Calculated properties

formula & symmetry & case & functional & remark & result & observed \\
\hline
Sr2Br3F13 & P-1 & - & PBE0 & without LO-TO splitting & highest zone-center phonon frequency 613 cm-1 & - \\
CoMn$_4$N$_5$ & I4/m & (001)-oriented surface & r²SCAN & - & surface energy 1.02 J/m2 & - \\
Ca2OBr2 & P21/c & - & G0W0 with spin-orbit coupling & - & computed band gap 6.32 eV & - \\
Ba2ZnS3 & Pnma & - & HSE06 & - & computed least direct gap 2.94 eV & band gap 3.18 eV (powder, optical absorption spectrum) \\
AuBiLaNa & F$\bar{4}$3m & - & r2SCAN+rVV10 & - & formation energy -0.76 eV/atom & - \\
DySb3Se6 & P21/m & gap: HSE06, wavelength: 400, period: 110, width: 33, height: 164 & r2SCAN with the gap of HSE06, with independent particles & - & film's refractive index n at 400 nm 4.03; film's extinction coefficient k at 400 nm 2.55 & - \\
AlGeSe$_3$ & R$\bar{3}$ & - & rev-vdW-DF2 & - & net magnetic moment 0.00 μB/atom & - \\
AlKO$_8$V$_3$ & Cm & - & r2SCAN+U & the magnetic order is undecided & largest atomic moment 0.83 μB; magnetisation 0.25 T; lead of parallel spins over the best other order 0.0 meV per magnetic atom & - \\
Ba2CuNSe & P4/mmm & (201) surface & r²SCAN & - & surface energy 0.35 J/m2 & - \\
IrBO3 & R-3c & - & r²SCAN & - & bulk modulus 245 GPa & - \\
CdF$_2$H$_4$Sr$_2$ & I4/mmm & - & HSE06 & - & computed band gap 3.07 eV & - \\
Al$_3$GaSb$_4$ & P$\bar{4}$3m & (310)-oriented surface & r2SCAN+rVV10 & - & surface energy 0.84 J/m2 & - \\
AsC$_3$Th$_4$ & R$\bar{3}$m & - & r²SCAN & - & net magnetic moment 0.00 μB/atom & - \\
B$_2$MoO$_6$Y & R$\bar{3}$ & - & r²SCAN & - & mean linear thermal expansion at 300 K in the full quasi-harmonic approximation by r2SCAN 2.9 10⁻⁶/K; share of the positive part of the expansion at 300 K that modes with a negative Grüneisen parameter cancel, by r2SCAN 22 % & - \\
Fe$_2$Na$_3$O$_{12}$P$_3$Sr & C2/c & - & r2SCAN+U & - & lowest optical vibration 70 cm⁻¹ & - \\
AgB$_3$Os$_2$ & P$\bar{3}$m1 & - & r2SCAN+rVV10 & - & formation energy -0.12 eV/atom & - \\